Computed values

BEEF-vdW gives molybdenum a mean atomic volume of 15.9 Å³/atom. Experiment gives it a volume of 15.57 Å³/atom (diffraction).
r2SCAN+D3 predicts that cerium sesquioxide (No. 164) has a mean atomic volume of 15.6 Å³/atom. Experimentally, Ce2O3 (P321) has a volume of 15.80 Å³/atom (diffraction).
r2SCAN+D3 gives BaNd$_{2}$O$_{5}$Zn (No. 140) a mean atomic volume of 14.6 Å³/atom. In the lab, BaNd2O5Zn (I4/mcm) shows a volume of 14.72 Å³/atom (diffraction).
vdW-DF-cx gives MoPt2-type Pt$_{2}$V a mean atomic volume of 14.3 Å³/atom. Experimentally, it has a volume of 14.39 Å³/atom (diffraction).
PBE0 gives diyttrium carbide electride a mean atomic volume of 23.0 Å³/atom. When it is measured, the volume is 22.71 Å³/atom (diffraction).
optB86b-vdW gives GGG (gadolinium gallium garnet) a mean atomic volume of 12.0 Å³/atom. Experimentally, it has a volume of 11.87 Å³/atom (diffraction).
rVV10 gives indium hydroxide (No. 148) a mean atomic volume of 9.4 Å³/atom.
optB88-vdW predicts that marcasite-type ruthenium diphosphide has a mean atomic volume of 14.9 Å³/atom. In experiments on it, the volume is 14.42 Å³/atom (diffraction).
optB86b-vdW predicts that ThRh3 (Pm-3m) has a mean atomic volume of 17.3 Å³/atom. In experiments on it, the volume is 18.17 Å³/atom (diffraction).
r2SCAN+rVV10 predicts that BiCsGeS$_{4}$ (No. 14) has a mean atomic volume of 28.3 Å³/atom. Measurements on it find a volume of 28.72 Å³/atom (153 K, diffraction).
HSE06+D3 predicts that C$_{3}$Fe$_{7}$ (No. 62) has a mean atomic volume of 9.6 Å³/atom. Experiment gives it a volume of 9.31 Å³/atom (diffraction).
DFT-PBE predicts that orthorhombic silicon disulfide (No. 72) has a mean atomic volume of 33.0 Å³/atom. In the lab, it shows a volume of 24.96 Å³/atom (diffraction).
PET-OMat (a learned potential that was trained on PBE), at its own relaxed structure and not DFT's gives Rh2TiSn (I4/mmm) a mean atomic volume of 15.8 Å³/atom.
rev-vdW-DF2 predicts that B$_{6}$Ba$_{2}$H$_{4}$O$_{13}$ (No. 4) has a mean atomic volume of 9.9 Å³/atom. Experiment gives B6Ba2H4O13 (P21) a volume of 9.86 Å³/atom (296 K, diffraction).
revPBE predicts that scheelite-type barium tungstate (No. 88) has a mean atomic volume of 18.1 Å³/atom.
HSE06+D3 gives BNaO$_{8}$Si$_{3}$ (No. 2) a mean atomic volume of 11.1 Å³/atom. When BNaO8Si3 (P-1) is measured, the volume is 11.30 Å³/atom (diffraction).
DFT-r2SCAN gives RhGe (Pnma) a mean atomic volume of 15.1 Å³/atom. When RhGe (Pnma) is measured, the volume is 15.01 Å³/atom (diffraction).
DFT-HSE06 predicts that hexaindium heptasulfide (No. 11) has a mean atomic volume of 23.5 Å³/atom. As measured, it has a volume of 22.86 Å³/atom (diffraction).
revPBE+D3 predicts that cesium silver indium chloride double perovskite has a mean atomic volume of 29.6 Å³/atom. Experiment gives it a volume of 28.68 Å³/atom (213 K, diffraction).
PBE0 gives α-silver orthovanadate a mean atomic volume of 15.3 Å³/atom. As measured, Ag3VO4 (C2/c) has a volume of 14.58 Å³/atom (100 K, diffraction).
r2SCANh predicts that Tl6SeI4 (P4/mnc) has a mean atomic volume of 39.2 Å³/atom. Experiment gives it a volume of 37.04 Å³/atom (diffraction).
AM05 gives ClMoNa$_{3}$O$_{4}$ (No. 129) a mean atomic volume of 17.1 Å³/atom. When it is measured, the volume is 16.66 Å³/atom (296 K, diffraction).
revPBE+D3 gives monoclinic lithium zirconate (No. 15) a mean atomic volume of 9.8 Å³/atom.
DFT-PBEsol gives α-iron(III) oxide (No. 167) a mean atomic volume of 9.5 Å³/atom. When Fe2O3 (R-3c) is measured, the volume is 10.09 Å³/atom (diffraction).